First-principles data

## IrCoAl2 [P4/mmm], +2% uniaxial strain along [110], other dimensions held
rSCAN results
density of states within about 0.2 eV of the Fermi level: 0.200 states/eV per atom
mean Fermi velocity: 6.744 10⁵ m/s
spin polarisation near the Fermi level: 36.39 %
largest spin moment on one atom: 0.597 μB

## double perovskite MgBa2TeO6, in the unit cell of MgPb2TeO6
HSE06@PBE results
theoretical band gap: 3.86 eV

## LiInAsCl [P-6m2, No. 187]
PET-MAD-S 1.6 (machine-learned potential) results
remark: without LO-TO splitting
highest zone-center phonon frequency: 297 cm-1

## ordered Al0.5Ga0.5 [P4/mmm, No. 123], 4 GPa
rVV10 results
remark: without LO-TO splitting
highest zone-center phonon frequency: 254 cm-1

## Y2CoCrO6 [P21/c, No. 14]
DFT (r2SCAN) results
net magnetic moment: 0.30 μB/atom

## AgAlNCl [R3m, No. 160]
vdW-DF-cx results
formation energy: 0.03 eV/atom

## Eu2SnTiO6 [P4/mmm]
DFT (r2SCAN) results
remark: doubtful
density of states within about 0.2 eV of the Fermi level: 0.357 states/eV per atom
spin polarisation near the Fermi level: 87.61 %

## Rb2CdSe2O6 [R-3m, No. 166]
MACE-MPA-0 (machine-learned potential) results
volume: 18.2 Å³/atom
lab value: volume = 17.07 Å³/atom (298 K, diffraction)

## L12 Pt3In [Pm-3m, No. 221], biaxial ε_∥ = +1.6%, (111) plane
DFT-PBE results
volume: 17.0 Å³/atom
lab value: unstrained Pt3In (Pm-3m): volume = 15.86 Å³/atom (diffraction)

## TaMoSe4 [P-6m2], +1% biaxial strain in the (0001) plane
revPBE results
density of states within about 0.2 eV of the Fermi level: 0.425 states/eV per atom

## LaAlO3 [Imma, No. 74], 2 GPa
DFT-PBEsol results
lattice constant a: 5.321 Å
lattice constant b: 7.514 Å
lattice constant c: 5.344 Å
density: 6.649 g/cm³
mean distance to the nearest neighbour: 2.004 Å
shortest distance from Al to its first shell of neighbours: 1.892 Å
lab value: LaAlO3 (rhombohedral perovskite, R-3c) at ambient pressure: density = 6.51 g/cm³

## ordered Cd0.25Hg0.75Te [P-4m2, No. 115]
DFT-PBEsol results
lowest optical phonon at the zone centre (negative if imaginary): 19.58 cm⁻¹

## CdZn3S3Te [P3m1, No. 156]
AM05 results
theoretical band gap: 0.24 eV

## HfTiS2Se2, free-standing 2D crystal, uniaxially strained by +1.5% along a shortest lattice vector
hybrid DFT (HSE06) results
theoretical band gap: 0.93 eV

## IrCo3Si4 [R3, No. 146], -1% [0001] uniaxial strain
GFN1-xTB (tight binding) results
remark: without LO-TO splitting
highest zone-center phonon frequency: 395 cm-1

## Pb3HfZrO7 [I4mm, No. 107]
DFT-PBEsol results
volume: 15.0 Å³/atom